First-principles data

With HSE06@PBE, we obtain for CuAu-ordered Ga₀.₅Al₀.₅N (-1% biaxial strain in the (110) plane) a calculated smallest valence-to-conduction band gap at the same k-point of 3.999 eV.
With PBE, we obtain for cubic Ca₂KRbF₆ (space group Fm3̄m) (+1% uniaxial strain along [001]) a CBM effective mass of 0.54 m_0.
Calculations on GeZr3O8 (space group I4/mmm) with r2SCAN (remark: doubtful: the gap is so narrow that the bands may be inverted) yield a directionally averaged hole effective mass (harmonic mean) of 1.037 m_0.
With PBE, we obtain for monoclinic SnVSSe₃ (space group Pm) (on the lattice of VPtSSe3) a density of electronic states g(E) within roughly 0.2 eV on either side of the Fermi level of 0.560 states/eV per atom, a spin polarization P close to the Fermi level of 59.61 % and a highest spin magnetic moment among all atomic sites of 1.222 Bohr magnetons.
With LDA, we obtain for tetragonal hafnium(IV) sulfide (HfS₂) (space group P4₂/nmc) (remark: without LO-TO splitting) a highest Γ-point phonon frequency of 387 cm^-1. When HfS2 (1T, P-3m1) is measured, the highest zone-centre phonon is 340.2 cm⁻¹ (300 K, Raman scattering).
With PBE, we obtain for orthorhombic Ga₂In₃N₄As (space group Imm2) (remark: doubtful: it includes the strain energy of another functional's geometry) a formation energy from the elements of 0.05 eV/atom.
With PBE, we obtain for tetragonal PtPdEuAs₂ (space group P4/nmm) (-1.5% biaxial strain in the (001) plane) a V/N of 19.7 Å^3/atom.
Calculations on orthorhombic Nb₆BC₃ (space group Amm2) with BLYP yield a density of electronic states g(E) within roughly 0.2 eV on either side of the Fermi level of 0.447 states/eV per atom.
Calculations on orthorhombic IrRuO₄ (space group Cmmm) with r2SCAN yield a V/N of 10.6 Å^3/atom.
With PBEsol, we obtain for tetragonal SnSi₂GeO₈ (space group P4̄m2) a V/N of 20.8 Å^3/atom.
Calculations on rhombohedral cadmium metatitanate (CdTiO₃) (space group R3̄c) with PBEsol yield a V/N of 11.0 Å^3/atom. As measured, CdTiO3 (Pna21) has a volume of 11.03 Å³/atom (diffraction).
With PBE, we obtain for monoclinic AlGa₄TaTi₄ (space group C2/m) (+1% uniaxial strain along [001]) a calculated band-gap energy of 0.00 eV.